[r2SCAN+rVV10] BaCuFS (P4/nmm, no. 129): volume per atom = 18.7 Å³/atom
[r2SCAN] BH4K (P4_2/nmc, no. 137): volume per atom = 12.0 Å³/atom; vs measured: volume 12.01 Å³/atom (diffraction)
[optB86b-vdW] LiPbSeBr (P4/nmm): volume per atom = 28.9 Å³/atom
[r2SCAN] K2Li2Se4Zr (C222, no. 21): volume per atom = 27.5 Å³/atom
[r2SCAN+rVV10] I5PtRhS (P-1, no. 2): volume per atom = 30.3 Å³/atom
[PBEsol] H4PtSr (Immm, no. 71): volume per atom = 11.8 Å³/atom
[r2SCAN+rVV10] Cs2Te5 (Cmcm, no. 63): volume per atom = 41.7 Å³/atom
[r2SCAN+rVV10] Ge4PbSe5 (R3m, no. 160): volume per atom = 24.0 Å³/atom
[r2SCAN+rVV10] ClNZn2 (I-42d, no. 122): volume per atom = 16.2 Å³/atom
[r2SCAN] Os2Au3Al3 (P4/mmm): volume per atom = 15.1 Å³/atom
[PBEsol] BiF3 (P6_3/mmc, no. 194): volume per atom = 12.8 Å³/atom; vs measured: BiF3 (Fm-3m): volume 12.10 Å³/atom (295 K, diffraction)
[r2SCAN] RuIrO4 (Cmmm): volume per atom = 10.5 Å³/atom